Calculated properties

We ran PBEsol on Cs2CaZn2Se3S in Cm and found that its average volume per atom is 27.9 Å^3/atom.
When the rhombohedral IrCo3Ni(11-20) surface in R3m (thickness t = 7.7 Å) is calculated with LDA, the work function Φ is 4.44 eV.
We ran r²SCAN on orthorhombic Sc5As4S in Immm and found that its electronic density of states near the Fermi level (within about 0.4 eV) is 0.218 states/eV per atom.
When orthorhombic Cu3Au5In in Imm2 is calculated with PET-MAD-S 1.6 (machine-learned potential), the average volume per atom is 16.2 Å^3/atom.
We ran PBEsol on rutile vanadium(IV) oxide and found that its electronic density of states near the Fermi level (within about 0.2 eV) is 0.502 states/eV per atom, its spin polarization around the Fermi energy is 81.81 % and its maximum atom-resolved spin moment is 0.860 μB.
When a (001) film of Li2CuSn2 (~10 Å thick, outermost Li replaced by In) is calculated with HSE06 (remark: doubtful), the electronic density of states near the Fermi level (within about 0.2 eV) is 0.373 states/eV per atom.
We ran SG4 on Ag2AsSe3 in Imm2 (remark: doubtful: it includes the strain energy of another functional's geometry) and found that its E_form is -0.01 eV atom⁻¹.
We ran WC on the orthorhombic BaCaGe(100) surface in Pnma (thickness t = 12.7 Å) (remark: doubtful: the gap is so narrow that the bands may be crossed or inverted) and found that its calculated minimum direct band gap is 0.295 eV.
When cubic barium monoselenide in Pm-3m is calculated with HSE06, the average volume per atom is 31.2 Å^3/atom. Measurements on BaSe (Fm-3m) find a volume of 35.94 Å³/atom (diffraction).
We ran PBEsol on a neutral Ni-on-Ti antisite (next to 5 Ge) in Ti4NbNi3Ge4 in Pm (24-atom cell) and found that its electronic density of states near the Fermi level (within about 0.4 eV) is 0.750 states/eV per atom.
When the (11-20) surface of Sc5C in R-3m (9.8 Å film) is calculated with GAM, the electronic density of states near the Fermi level (within about 0.2 eV) is 1.378 states/eV per atom.
When a neutral Cu-on-Al antisite in La2Cu3Al in P63/mmc (36-atom cell) is calculated with HSE06, the electronic density of states near the Fermi level (within about 0.4 eV) is 0.418 states/eV per atom.